{"compound": "C1 Cr2 N1 Ti2", "space_group": "Imma", "method": "SCAN+rVV10", "atomic volume [Å^3/atom]": 10}
{"compound": "Pd1 Sn1 Ti1", "space_group": "P63/mmc", "method": "LAK", "atomic volume [Å^3/atom]": 18}
{"compound": "La1 Pd1 Ru1 Y1", "space_group": "F-43m", "method": "r²SCAN", "atomic volume [Å^3/atom]": 22}
{"compound": "Pd1 Pt1 Sr2", "space_group": "R3m", "method": "HSE", "atomic volume [Å^3/atom]": 34}
{"compound": "Ag1 Cu1 Zr1", "space_group": "I4mm", "method": "mBEEF", "atomic volume [Å^3/atom]": 17}
{"compound": "spinel magnesium orthogermanate", "system": "+2.4% uniaxial strain parallel to [001]", "observed": "unstrained Mg2GeO4 (Fd-3m): volume = 10.01 Å³/atom (diffraction)", "method": "rigid-ion Morse (force field)", "atomic volume [Å^3/atom]": 10}
{"compound": "Ge1 Hg1 S2", "space_group": "P-3m1", "method": "PET-OMAD-S (machine-learned potential)", "atomic volume [Å^3/atom]": 22}
{"compound": "Bi1 Cs1 F6 Rb2", "space_group": "R3", "system": "+0.5% isotropic strain within the (0001) plane", "method": "HSE", "atomic volume [Å^3/atom]": 24}
{"compound": "silicon disulfide", "space_group": "Pnnm", "observed": "SiS2 (I-42d): volume = 21.34 Å³/atom (diffraction)", "method": "LDA", "atomic volume [Å^3/atom]": 16}
{"compound": "La1 Ni1 Sb1", "space_group": "P63/mmc", "method": "r²SCAN", "atomic volume [Å^3/atom]": 24}
{"compound": "Al4 Fe1 Ge2 La1", "space_group": "R-3m", "method": "optPBE-vdW", "atomic volume [Å^3/atom]": 20}
{"compound": "infinite-layer CaCuO2", "system": "-0.8% isotropic strain within the (110) plane", "method": "WC", "atomic volume [Å^3/atom]": 11}
{"compound": "Cd2 Se3 Zn1", "space_group": "Cmc21", "method": "Stillinger-Weber (force field)", "atomic volume [Å^3/atom]": 26}
{"compound": "Au1 Ir1 S2", "space_group": "R-3m", "system": "+2% uniaxial strain parallel to [0001]", "method": "HSE", "atomic volume [Å^3/atom]": 19}
{"compound": "N1 O2 Sr1 V1", "space_group": "Ima2", "method": "PET-OMAD-S (machine-learned potential)", "atomic volume [Å^3/atom]": 12}
{"compound": "Fe4Al3", "space_group": "I4/mmm", "method": "PET-OMat-S (machine-learned potential)", "atomic volume [Å^3/atom]": 13}
{"compound": "K1 Na1 S1", "space_group": "P63/mmc", "method": "HSE", "atomic volume [Å^3/atom]": 26}
{"compound": "Ge1 P1 Ru2 Y1", "space_group": "I4mm", "method": "PET-OMAD-S (machine-learned potential)", "atomic volume [Å^3/atom]": 16}
{"compound": "HgZn5S3Te3", "space_group": "P3m1", "method": "GGA-PBEsol", "atomic volume [Å^3/atom]": 24}
{"compound": "C2 Hf1 V2", "space_group": "Immm", "method": "HSE", "atomic volume [Å^3/atom]": 12}
{"compound": "Ru1 V3", "space_group": "Immm", "method": "HSE", "atomic volume [Å^3/atom]": 13}
{"compound": "Ba1 Ir1 Rh1", "space_group": "Imma", "method": "MACE-MPA-0 (machine-learned potential)", "atomic volume [Å^3/atom]": 21}
{"compound": "Al2NP", "space_group": "P3m1", "system": "at 5 GPa", "method": "vdW-DF3-opt1", "atomic volume [Å^3/atom]": 15}
{"compound": "NbRh3", "space_group": "Pm-3m", "observed": "volume = 14.34 Å³/atom (diffraction)", "method": "r²SCAN", "atomic volume [Å^3/atom]": 14}
{"compound": "L11 CuNi", "method": "EAM (force field)", "atomic volume [Å^3/atom]": 11}
{"compound": "Ir1 Rh1", "space_group": "P-6m2", "method": "optB88-vdW", "atomic volume [Å^3/atom]": 14}
{"compound": "Na1 O3 Ru1", "space_group": "P21/m", "method": "MACE-MPA-0 (machine-learned potential)", "atomic volume [Å^3/atom]": 13}
{"compound": "Ag1 Br5 Pb2", "space_group": "C2/c", "observed": "volume = 29.22 Å³/atom (diffraction)", "method": "PET-OMat-S (machine-learned potential)", "atomic volume [Å^3/atom]": 31}
{"compound": "Ag1 Sn2 Te3", "space_group": "Immm", "system": "+2% uniaxial strain parallel to [010]", "method": "LDA", "atomic volume [Å^3/atom]": 28}
{"compound": "Ga1 Hf2 Sb3", "space_group": "P-4m2", "system": "pressure: 3 GPa", "method": "PET-MAD-S 1.6 (machine-learned potential)", "atomic volume [Å^3/atom]": 22}
{"compound": "In2 Mg1 O6 Si1", "space_group": "R3", "method": "MACE-MPA-0+D3(BJ) (machine-learned potential)", "atomic volume [Å^3/atom]": 11}
{"compound": "Nb1 Rb1 Te3", "space_group": "Cmc21", "method": "GGA-PBEsol", "atomic volume [Å^3/atom]": 33}